Simulation summary

Na3ScCl6 (P21/c) by MACE-MPA-0 (machine-learned potential) → volume 25 Å³/atom
tetragonal HfW2CrN2 (P4mm) by LDA → volume 11 Å³/atom
ZrSn3Se2S6 (C2/m) by LDA → volume 22 Å³/atom
orthorhombic FeTeS (Pmn2_1) by MACE-MPA-0 (machine-learned potential) (remark: doubtful: it relaxed to a cell whose proportions differ from the given one's by over 8%) → volume 17 Å³/atom
cubic ordered KBr0.75Cl0.25 (Im-3m) by PBE → volume 32 Å³/atom
tetragonal Zn2GeS4 (I-42m) by PET-MAD-S 1.6 (machine-learned potential) → volume 21 Å³/atom
xenotime YPO4 (I41/amd) by r2SCAN → volume 12 Å³/atom; vs observed: volume = 11.94 Å³/atom (diffraction)
monoclinic HfSn2N4 (P2_1/m) by PBEsol → volume 16 Å³/atom
orthorhombic tridymite (SiO2) (C222_1) by Vashishta (force field) → volume 14 Å³/atom; vs observed: volume = 15.08 Å³/atom (diffraction)
fcc Ca by PBE → volume 42 Å³/atom; vs observed: volume = 43.93 Å³/atom (298 K, diffraction)
monoclinic PdPt3GeSi3 (Pm) by PBEsol → volume 15 Å³/atom
cubic Ag3AsO4 (P-43n) by PBEsol → volume 14 Å³/atom; vs observed: volume = 14.31 Å³/atom (diffraction)
α-Ge by PET-MAD-S 1.6 (machine-learned potential) → volume 23 Å³/atom; vs observed: volume = 22.63 Å³/atom (diffraction)
rhombohedral ordered Ge1.5Si1.5N4 (R-3m) by PET-OMat-S (machine-learned potential) → volume 9 Å³/atom
orthorhombic Rh2CdGe3 (Fmm2) by SevenNet-0 (machine-learned potential) → volume 17 Å³/atom
orthorhombic ZrTiNbN3 (Imm2) by MACE-MPA-0 (machine-learned potential) → volume 11 Å³/atom
orthorhombic Ag2PdSn (Pmmn) by LDA → volume 17 Å³/atom
Ba2HfZrS6 (P4/mmm) by SevenNet-0 (machine-learned potential) → volume 26 Å³/atom
cubic BSb by PET-OMAD-S+D3(BJ) (machine-learned potential) → volume 17 Å³/atom
orthorhombic YNbO4 (Cmmm) by PBE → volume 13 Å³/atom; vs observed: YNbO4 (C2/c): volume = 12.36 Å³/atom (diffraction)
Ga5Sb4As (Cm) by PET-MAD-S 1.6 (machine-learned potential) → volume 28 Å³/atom
monoclinic Bi4AsTeSe3Br (Cm) by PBE+D3(BJ) → volume 30 Å³/atom
HfP (Fm-3m) by PBE → volume 18 Å³/atom
cubic Ba2ZrSnO6 (Fm-3m) by PBE → volume 15 Å³/atom
ferroelectric LiNbO3 by PBE → volume 11 Å³/atom; vs observed: volume = 10.63 Å³/atom (293 K, diffraction)
K2PdC2 (P-3m1) by PET-OMat-S (machine-learned potential) → volume 25 Å³/atom
orthorhombic ScTaGe4 (F222) by PBEsol → volume 17 Å³/atom
Ga3Se2S (Cm) by PBE+D3(BJ) → volume 24 Å³/atom
ZrSiC2 (P3m1) by PET-OMat-S (machine-learned potential) → volume 13 Å³/atom
monoclinic ordered W0.5Mo0.5Te2 (Cm) by PBE+D3(BJ) → volume 24 Å³/atom
monoclinic Se2S (C2) by r²SCAN+D3(BJ) (remark: doubtful: it relaxed to a cell whose proportions differ from the given one's by over 8%) → volume 26 Å³/atom
orthorhombic Hf2SnSiO8 (Pmm2) by vdW-DF-cx → volume 26 Å³/atom